formula	symmetry	method	remark	formation energy [eV per atom]	measured
Ca2H3AsO6	P-62m	PBEsol	-	-1.69	-
Ga2AlSbAs2	P3m1	PBE+SOC	doubtful: it includes the strain energy of another functional's geometry	-0.29	-
PdPtSbPb	P3m1	PBEsol	-	-0.35	-
TaSbO5	I4mm	PBEsol	doubtful: it includes the strain energy of another functional's geometry	-1.94	-
NbW3Se4Te4	P3m1	rVV10	-	-0.28	-
Ca3GeS	Pm-3m	MACE-MPA-0 (machine-learned potential)	-	-0.92	-
FeNiB8	C2/m	PET-OMat-S (machine-learned potential)	-	0.05	-
Cs2ScTa2O8	P4/mmm	MACE-MPA-0 (machine-learned potential)	-	-2.50	-
CaCu5-type ThCo5	-	PBEsol	-	-0.13	formation enthalpy -102 kJ/mol (high-temperature direct synthesis calorimetry)
BaSrZr2Se6	P-6m2	PET-OMat-S (machine-learned potential)	-	-1.53	-
Al3As2PO12	C2	PW91	doubtful: it includes the strain energy of another functional's geometry	-2.18	-
ZrNbGe2	Immm	PET-OMat-S (machine-learned potential)	-	-0.41	-
Ba2BiTaO6	C2/m	BLYP	-	-2.75	-
PdCuAl4	P4/mmm	vdW-DF	doubtful: it includes the strain energy of another functional's geometry	-0.23	-
Al2PAs	F-43m	revPBE	doubtful: it includes the strain energy of another functional's geometry	-0.55	-
Ba2LaTaO6	R-3	PBE	-	-3.09	-